First-principles data

With r2SCAN+SOC, we obtain for RuTa3 [Fm-3m, cubic] an average DOS within approximately ±0.2 eV of the Fermi level of 0.552 states/eV per atom and an average electron speed at the Fermi level of 5.131 10⁵ m/s.

With hybrid DFT (HSE06), we obtain for Co2Pd3Ni3 [Cm] an average DOS within approximately ±0.4 eV of the Fermi level of 0.323 states/eV per atom, a near-E_F spin polarization of -32.05 % and a highest spin moment of any atom of 2.216 μ_B.

Calculations on SnPd14Sb [P4/mmm, tetragonal] with r2SCAN+rVV10 yield an average DOS within approximately ±0.4 eV of the Fermi level of 0.964 states/eV per atom.

Calculations on substitutional As on the Nb site (site 1 of 2) in niobium diselenide (NbSe2) [P6_3/mmc, hexagonal] (1 in 12) with DFT (PBEsol) (remark: doubtful: it includes the strain energy of another functional's geometry) yield a ΔE_sub of 3.36 eV.

Calculations on Mg substituting for In in Ca5In [P4/mmm] (1 in 4) with DFT (r2SCAN) (remark: doubtful: the k-mesh, or the interpolation on it, may be too coarse) yield a length of lattice vector a of 3.876 Å and a unit-cell edge length c of 15.26 Å.

Calculations on substitutional Ir on the Sn site in NaCl-type tin selenide (1 in 16) with hybrid DFT (HSE06) (remark: doubtful: a hybrid seldom loses a moment, so this one has probably kept a false state from its start) yield a calculated energy gap between occupied and unoccupied states of 0.000 eV, a net spin magnetic moment per cell of 0.000 μ_B and a highest spin moment of any atom of 0.000 μ_B.

Calculations on Hf2Ti2Al3 [Cmmm] with HSE12s yield an average DOS within approximately ±0.4 eV of the Fermi level of 0.436 states/eV per atom.

Calculations on InRh2U2 (100) [P4/mbm, tetragonal] (7.5 Å film) with BEEF-vdW yield an E_vac − E_F of 3.45 eV.

With DFT (PBEsol), we obtain for a neutral missing Cd atom (site 2 of 6) in ZnCd3S4 [Pm, monoclinic] (32-atom cell) (remark: doubtful) a net spin magnetic moment per cell of 0.319 μ_B and a highest spin moment of any atom of 0.074 μ_B.

With v2-sregTM, we obtain for AlGaAu2Ca [I-4m2, tetragonal] an average DOS within approximately ±0.2 eV of the Fermi level of 0.464 states/eV per atom.

Calculations on a neutral Te-on-Se antisite (site 2 of 2) in Pt3TeSSe4 [P3] (27-atom cell) with hybrid DFT (HSE06) yield an average DOS within approximately ±0.4 eV of the Fermi level of 0.129 states/eV per atom.

With DFT (r2SCAN), we obtain for the (100) surface of ZrCuGa [Pnma] (9.7 Å film) an average DOS within approximately ±0.2 eV of the Fermi level of 0.863 states/eV per atom.

Calculations on GaNb4C3 [P6_3/mmc, hexagonal] with MN15-L yield an average DOS within approximately ±0.4 eV of the Fermi level of 0.281 states/eV per atom.

With hybrid DFT (HSE06), we obtain for AgAu (001) [Pmma, orthorhombic] (5.0 Å film) an average DOS within approximately ±0.2 eV of the Fermi level of 0.244 states/eV per atom.

Calculations on RhMnTe (110) [F-43m, cubic] (6.4 Å film) with DFT (r2SCAN) yield a magnetic moment of 1.35 μB per atom.

With hybrid DFT (HSE06), we obtain for a sheet of Cu2CrS4 [P-42m] (2 layers) (remark: doubtful: the run may have ended in a false, metastable or unconverged electronic or spin state) a calculated direct gap E_g,dir of 1.445 eV.

Calculations on Cu2Ag7 (100) [C2/m, monoclinic] (8.6 Å film) with BEEF-vdW yield an average DOS within approximately ±0.2 eV of the Fermi level of 0.267 states/eV per atom.

With DFT (PBEsol), we obtain for In5NiPd4 (101) [P4/mmm, tetragonal] (12.6 Å film) a surface energy σ of 1.38 J/m^2.

Calculations on Cr3W (110) [Fm-3m, cubic] (8.2 Å film) with hybrid DFT (HSE06) (remark: doubtful: it includes the strain energy of another functional's geometry) yield a surface energy σ of 3.77 J/m^2.

Calculations on ZnAg4Mg5 [P4/mmm, tetragonal] with DFT (r2SCAN) yield an E_form of -0.18 eV atom⁻¹.

With DFT (r2SCAN), we obtain for ScTe [Cmcm] a length of lattice vector a of 4.140 Å, a b of 7.168 Å, a unit-cell edge length c of 13.75 Å, a calculated density of 5.618 g/cm^3, an average nearest-neighbour interatomic distance of 2.921 Å and an average distance between Te and its 6 nearest neighbours of 2.944 Å. Experimentally, ScTe (hexagonal, P63/mmc) has a density of 5.65 g/cm³ (298 K).

Calculations on alpha-cristobalite silica (101) (12.3 Å film) with DFT (r2SCAN) yield a surface energy σ of 0.65 J/m^2. As measured, SiO2 (amorphous, fused silica) has a mean surface energy of 0.3 J/m² (approximate, solid-vapour).

With mBEEF, we obtain for the (010) surface of ZnSe [Pmmn] (6.1 Å film) (remark: doubtful: it includes the strain energy of another functional's geometry) a surface energy σ of 0.22 J/m^2. In experiments on ZnSe (F-43m), the surface energy is 0.6 J/m² ((110) face, fracture energy, fracture experiments).

With SCAN+rVV10, we obtain for Cu3NiSr2Si2 [P3m1, trigonal] an average DOS within approximately ±0.2 eV of the Fermi level of 0.376 states/eV per atom.

Calculations on In3Rh2La2 (100) [C2/m, monoclinic] (4.7 Å film) with DFT (PBEsol) yield a surface energy σ of 0.91 J/m^2.

Calculations on FeSc2Mg (110) [P4/mmm, tetragonal] (11.0 Å film) with DFT (r2SCAN) yield an E_vac − E_F of 3.70 eV.

With DFT (PBEsol), we obtain for Ca6Si2NF [Fm-3m] a volume of 21.2 Å³ per atom.

Calculations on ZnCsBr3 (001) [C2/m, monoclinic] (17.4 Å film) with DFT (LDA) yield an ionisation energy of 5.97 eV.

With vdW-DF, we obtain for substitutional Ta on the Sc site in Os7Sc4Ge6 [Im-3m, cubic] (1 in 8) (remark: doubtful: it includes the strain energy of another functional's geometry) a ΔE_sub of 1.09 eV.

With optB88-vdW, we obtain for a neutral missing C atom (next to 3 Nb and 1 Si) in NbSiC2 [Pmn2_1, orthorhombic] (32-atom cell, from the pure elements) (remark: doubtful: it includes the strain energy of another functional's geometry) a ΔE_f of 0.95 eV.

With WC, we obtain for an isolated sheet of germanium selenide (GeSe) [R-3m, rhombohedral] (2 layers) an ionisation energy of 4.63 eV. In the lab, GeSe (orthorhombic layered, Pnma) shows an ionisation energy of 5.48 eV (XPS).

Calculations on ZnAgPdCa (11-20) [R3m, rhombohedral] (4.4 Å film) with DFT (r2SCAN) yield an average nearest-neighbour interatomic distance of 2.653 Å, an extent of the slab's atomic coordinates along the surface normal of 2.621 Å and a shortest nearest-neighbor distance of 2.457 Å.